formula & space group & system & experiment & theory & remark & mean atomic volume [Å^3/atom] \\
\hline
HfSn₃O₈ & C2/m & - & - & GGA-PBE & - & 12.6 \\
c-ZrO₂ & - & P = 9 GPa & ZrO2 (Fm-3m) at ambient pressure: volume 11.34 Å³/atom (diffraction) & MACE-MPA-0 (machine-learned potential) & - & 11.0 \\
K₃InCl₆ & Fm-3m & P = 1.5 GPa & K3InCl6 (P21/c) at ambient pressure: volume 27.65 Å³/atom (295 K, diffraction) & PET-MAD-S 1.6 (machine-learned potential) & - & 29.8 \\
WNbMo2 & Imm2 & - & - & RPBE & - & 16.7 \\
CuCd & Pm-3m & - & - & LAK & - & 17.1 \\
ordered Zr₀.₅Ti₀.₅O₂ & P-4m2 & P = 2.5 GPa & - & rigid-ion Morse (force field) & - & 11.0 \\
ordered PbCdS₁.₇₅Se₀.₂₅ & Cm & uniaxial strain ∥ [001]: +2.4% & - & PET-MAD-S 1.6 (machine-learned potential) & - & 29.4 \\
Al2PAs & Cm & - & - & GGA-PBEsol & - & 21.6 \\
ε-GaTe & - & - & GaTe (C2/m): volume 29.94 Å³/atom (diffraction) & PBE+D3 & - & 31.3 \\
CdHg₅Se₆ & Pm & - & - & Stillinger-Weber (force field) & - & 28.1 \\
ordered GeS₀.₅Se₀.₅ & P2₁/m & +3.6% (001) biaxial strain & - & LDA & - & 21.5 \\
Ga7P6As & R3m & - & - & LDA & - & 20.1 \\
SrHfO₃ & Imma & uniaxial strain ∥ [100]: +1% & - & PET-MAD-S 1.6 (machine-learned potential) & - & 13.7 \\
cubic Na₃SbS₄ & - & uniaxial strain ∥ [111]: -1% & unstrained Na3SbS4 (P-421c): volume 23.39 Å³/atom (diffraction) & rev-vdW-DF2 & doubtful: the differences between the cells may be largely numerical noise or rounding & 22.8 \\
NbTi₃O₈ & C2/m & - & - & GGA-PBEsol & - & 10.7 \\
tetragonal K₂SnBr₆ & - & +1.2% (001) biaxial strain & - & PBE+D3 & - & 34.1 \\
PbCdS₂ & P-6m2 & - & - & LDA & - & 28.3 \\
VSi & Amm2 & - & - & GGA-PBE & - & 13.3 \\
Sn₃SSe₅ & R3 & -1.5% (0001) biaxial strain & - & PBE+D3(BJ) & - & 24.7 \\
Sc2Ge2O7 & Fd-3m & +0.8% biaxial strain in the (111) plane & - & rigid-ion Morse (force field) & - & 10.5 \\
RuCo₃Si₈ & C2/m & P = 4.5 GPa & - & GGA-PBEsol & - & 12.8 \\
GaZn₂ & I4/mmm & - & - & PBE+D3 & - & 15.5 \\
AlBN₂ & P-4m2 & -2% (100) biaxial strain & - & PBEsol+D3 & - & 7.8 \\
CoPt & P6₃/mmc & spin-unpolarized & CoPt (P4/mmm): volume 13.34 Å³/atom (diffraction) & GGA-PBEsol & - & 12.7 \\
SiO₂ & P6₄22 & -2.4% (0001) biaxial strain & unstrained SiO2 (P6222): volume 13.23 Å³/atom (diffraction) & r²SCAN+rVV10 & - & 13.3 \\
LaYPt4Ga4 & P4mm & +1% biaxial strain in the (001) plane & - & GGA-PBEsol & - & 18.6 \\
ordered V₃Ge₀.₅Si₀.₅ & Pm-3 & uniaxial strain ∥ [001]: -0.5% & - & PET-OMat-S (machine-learned potential) & - & 13.3 \\
YSc₂InN₄ & Pmm2 & +1% (001) biaxial strain & - & GGA-PBEsol & - & 12.5 \\
B20 MnSi & - & uniaxial strain ∥ [111]: +1.6% & unstrained MnSi (P213): volume 11.82 Å³/atom (diffraction) & GGA-PBEsol & - & 11.3 \\
La₂MnFeO₆ & R-3 & - & - & GGA-PBE & - & 11.9 \\
PbZnSSe & R3m & - & - & GGA-PBE & - & 26.6 \\
TiBr₄ & C2/c & +2.4% (001) biaxial strain & unstrained TiBr4 (Pa-3): volume 35.67 Å³/atom (diffraction) & PET-MAD-S 1.6+D3(BJ) (machine-learned potential) & - & 30.8 \\